First-principles data

When Zn4Hg3Se3Te4 (R3m) (-1% biaxial strain in the (0001) plane) is calculated with Stillinger-Weber (force field), the atomic volume is 27.4 Å³/atom.
As measured, unstrained HfSe3 (P21/m) has a band gap of 1.02 eV. We ran r2SCAN+D3(BJ) on HfSe3 (P21/m) (+2% uniaxial strain along [100], other dimensions held) and found that its computed band gap is 0.62 eV.
When Pd2GaPb3 (Fmm2) is calculated with PBEsol, the formation energy from the elements is -0.22 eV per atom.
We ran MACE-MPA-0 (machine-learned potential) on NiSbO4 (I41md) and found that its VRH shear modulus G is 73.65 GPa, its VRH Young's modulus is 189.4 GPa, its elastic tensor component C11 is 266.3 GPa, its elastic tensor component C12 is 18.00 GPa, its elastic tensor component C13 is 122.2 GPa and its elastic tensor component C33 is 334.0 GPa.
When ordered AlAs0.25Sb0.75 (Pmm2) is calculated with r2SCAN, the atomic volume is 27.8 Å³/atom.
When NaZnF3 (R3c) is calculated with BLYP+U (remark: doubtful), the hole conductivity effective mass (directional harmonic mean) is 1.922 m_0.
We ran r2SCAN+rVV10+SOC on thortveitite-type Lu2Si2O7 (shear strain of +1.12% between the [001] and [010] directions) and found that its electron band mass is 0.48 m_0.
When TiRhCuSn (F-43m) is calculated with HISS, the computed band gap is 0.24 eV.
When Ni2AgSn6 (C2/m) is calculated with r2SCAN, the DOS within ~0.2 eV of EF is 0.430 states/eV per atom.
When Mg3Ni3P4 (P-43m) is calculated with r2SCAN, the DOS within ~0.2 eV of EF is 0.416 states/eV per atom.
When FePt6Au (P4/mmm) is calculated with r2SCAN-L, the net magnetic moment μ is 0.57 μ_B/atom.
When Zn3SSeTe (Imm2) is calculated with HSE06, the computed smallest direct gap is 1.896 eV.
When Sr2MgBN3 (P4/mmm) is calculated with sX-LDA, the computed smallest direct gap is 1.109 eV.
We ran HSE06 on VHf2NbO8 (Cmm2) and found that its maximum atom-resolved spin moment is 1.848 μ_B.
We ran PBEsol on Mg3LiAg2 (P4/mmm) and found that its DOS within ~0.2 eV of EF is 0.318 states/eV per atom.
We ran PET-OMAD-S (machine-learned potential) on Mg3TiRh4 (P4/mmm) and found that its atomic volume is 14.4 Å³/atom.
When BaPb4Te5 (Immm) is calculated with SOGGA, the computed band gap is 1.12 eV.
We ran SevenNet-0 (machine-learned potential) on TaIr2Co (Ama2) and found that its VRH shear modulus G is 57.60 GPa, its VRH Young's modulus is 162.0 GPa, its Voigt-Reuss-Hill Poisson ratio ν_VRH is 0.407, its polycrystalline longitudinal sound velocity is 4.497 km/s, its transverse sound velocity vt of the polycrystalline aggregate is 1.784 km/s and its Debye temperature (elastic) is 247.8 K.
We ran r2SCAN on RbTlZn2P2 (P-3m1) and found that its atomic volume is 24.8 Å³/atom.
When ordered Mo0.25W0.75Te2 (Imm2) (biaxially strained by +2% in the (010) plane, cell otherwise fixed) is calculated with rev-vdW-DF2 (remark: doubtful: two programs disagree under rev-vdW-DF2), the E(ε) − E(0) is 9.458 meV atom⁻¹.
When Y2ScMo9 (R-3m) is calculated with r2SCAN, the crystal density is 7.901 g cm⁻³, the average nearest-neighbor distance is 2.780 Å, the cell length a is 5.535 Å, the length of lattice vector c is 25.82 Å and the d_avg (Mo site to first-shell neighbours) is 2.708 Å.
We ran LDA on TiAl7 (Fm-3m) (-1% equibiaxial strain in (001)) and found that its DOS within ~0.2 eV of EF is 0.647 states/eV per atom, its E(ε) − E(0) is 1.386 meV atom⁻¹ and its average in-plane stress (tensile positive) is -1.427 GPa.
When Zr2O (P-3m1) is calculated with PET-OMAD-S (machine-learned potential), the atomic volume is 15.6 Å³/atom.
We ran HISS+SOC on C10H12Sb2O4 (P-1) and found that its computed smallest direct gap is 4.994 eV.
When RbKMgSnTe4 (P4222) is calculated with LDA, the atomic volume is 31.6 Å³/atom.
When U2Co3Si (P63/mmc) (+3.6% equibiaxial strain in (0001)) is calculated with r2SCAN (remark: doubtful), the atomic volume is 14.8 Å³/atom.
When Ti3NbRu2 (P4/mmm) (keeping the Ti3NbCo2 lattice) is calculated with HSE06, the bulk modulus B0 is 253 GPa.
When ordered Hf0.5Ti0.5Zr2In2 (P4/m) is calculated with HISS, the atomic volume is 22.4 Å³/atom.
We ran HSE06 on Rh3CuAl4 (Pmmm) and found that its computed band gap is 0.00 eV.
When ZrSnSSe3 (Cm) (-0.8% equibiaxial strain in (100)) is calculated with LDA, the DOS within ~0.2 eV of EF is 0.236 states/eV per atom.
When VCu (P4/mmm) is calculated with r2SCAN (remark: doubtful), the average nearest-neighbor distance is 2.492 Å and the length of lattice vector c is 3.963 Å.
When NaLiZnS2 (P3m1) is calculated with PBEsol, the hole conductivity effective mass (directional harmonic mean) is 0.691 m_0.